Calculated properties

LAK run on trigonal Nb2TiSiC4 (No. 156) (remark: doubtful: it includes the strain energy of another functional's geometry) finished: energy of formation = -0.10 eV/atom
DFT (PBEsol) run on rhombohedral ordered Hg0.25Zn0.75Se0.5Te0.5 (No. 160), +2% uniaxial strain along [1-100] finished: lowest optical phonon at the zone centre (negative if imaginary) = 19.88 cm⁻¹
PBEsol on HSE06 bands + spin-orbit coupling run on rhombohedral magnesium germanium nitride (No. 160) finished: electron mobility at 300 K (mean over directions) = 903.3 cm²/(V s), electron mobility at 300 K (in the basal plane) = 1002 cm²/(V s), electron mobility at 300 K (along c) = 705.2 cm²/(V s)
r2SCAN meta-GGA run on Ni2AuCu3 (P4/mmm) finished: lattice constant a = 2.893 Å, lattice constant c = 8.656 Å, density = 11.57 g/cm³, mean distance to the nearest neighbour = 2.470 Å
MACE-MPA-0 (machine-learned potential) run on rhombohedral LaZnSbN (No. 160) finished: elastic constant C44 = 22.94 GPa, Poisson's ratio (Hill average) = 0.374, longitudinal speed of sound in a polycrystal = 3.629 km/s, transverse speed of sound in a polycrystal = 1.630 km/s, elastic Debye temperature = 191.5 K
PET-OMAD-S (machine-learned potential) run on Rb2HgGeSe4 (I-42m) finished: energy of formation = -0.69 eV/atom
HSE06 hybrid DFT run on tetragonal YTi5Al4 (No. 123) finished: density of states within about 0.2 eV of the Fermi level = 0.620 states/eV per atom
r²SCAN+D3(BJ)-ATM+SOC run on trigonal InGa5As3Sb3 (No. 156) finished: calculated band gap = 0.00 eV
DFT (PBEsol) run on orthorhombic YRhNi (No. 74) finished: volume = 15.9 Å³/atom
HSE06 hybrid DFT run on orthorhombic ordered Mg0.5Cd0.25Zn0.25Te0.5Se0.5 (No. 25) finished: hole mass (harmonic mean over directions) = 0.359 m_e, energy of mixing from Mg2CdZnTe4 and Mg2CdZnSe4 in the Pmm2 structure = 20.51 meV/atom
DD-PBE0 run on CsBr (P63/mmc) finished: calculated band gap = 7.34 eV; vs lab value: CsBr (Pm-3m): band gap = 7.3 eV
HSE06 hybrid DFT run on tetragonal Rb2GaF5 (No. 123) finished: lowest optical phonon at the zone centre (negative if imaginary) = 57.88 cm⁻¹
r2SCAN meta-GGA run on rhombohedral NaRhF6 (No. 148), -2.4% biaxial strain in the (0001) plane finished: lowest optical phonon at the zone centre (negative if imaginary) = -875.8 cm⁻¹
PET-OMAD-S (machine-learned potential) run on Mg4AuAl (I422) finished: elastic constant C44 = 25.40 GPa, Poisson's ratio (Hill average) = 0.342, longitudinal speed of sound in a polycrystal = 4.313 km/s, transverse speed of sound in a polycrystal = 2.112 km/s, elastic Debye temperature = 259.7 K
BEEF-vdW run on ScAgS2 (P-3m1) finished: mean electron mass = 0.66 m_e
r2SCAN meta-GGA run on tetragonal Pt3Ni2Au (No. 123), at 7.5 GPa (remark: doubtful) finished: volume = 13.8 Å³/atom
PET-OMAD-S (machine-learned potential) run on tetragonal MgYAgAu (No. 139) finished: bulk modulus = 74 GPa
DFT (PBEsol) run on monoclinic BeAlSiPN2 (No. 9) finished: mean electronic relative permittivity = 7.345, long-wavelength refractive index (mean over directions) = 2.710
SCAN run on trigonal MoW2Ru9 (No. 164) finished: density of states within about 0.4 eV of the Fermi level = 0.852 states/eV per atom
r²SCAN+D4 run on monoclinic lutetium disilicate (No. 12), +1.5% biaxial strain in the (100) plane finished: calculated smallest direct gap = 5.294 eV; vs lab value: unstrained Lu2Si2O7 (C2/m): optical gap = 7.15 eV (10 K, exciton peak in synchrotron VUV luminescence excitation)
HSE06 hybrid DFT run on cubic ScZrRuRh (No. 216) finished: density of states within about 0.2 eV of the Fermi level = 0.224 states/eV per atom, mean Fermi velocity = 5.287 10⁵ m/s, shear modulus (Hill average) = 85.04 GPa, Young's modulus (Hill average) = 219.8 GPa, elastic constant C11 = 316.6 GPa, elastic constant C12 = 106.2 GPa
SG4 run on monoclinic Sn5GeSi3C (No. 8), at 1 GPa finished: density of states within about 0.2 eV of the Fermi level = 0.069 states/eV per atom
r2SCAN meta-GGA run on NaLiIn2O4 (I-4) finished: energy of formation = -1.76 eV/atom
r²SCAN0 run on CsErS2 (R-3m), +2.4% biaxial strain in the (0001) plane finished: largest spin moment on one atom = 2.954 μB